First-principles data

body-centered cubic Rb by LDA -> volume 67.6 A^3/atom; vs observed: volume = 88.56 Å³/atom (90 K, diffraction)